DFT results

At the HSE06@PBE level, K2PdBr4 (P4/mmm) shows a theoretical bandgap of 2.58 eV. Experimentally, it has an optical gap of 1.82 eV (single crystal, 8 K, optical absorption).
At the MACE-MPA-0 (machine-learned potential) level, Co6TiSiGe5 (P6mm, No. 183) shows an E_form of -0.31 eV per atom.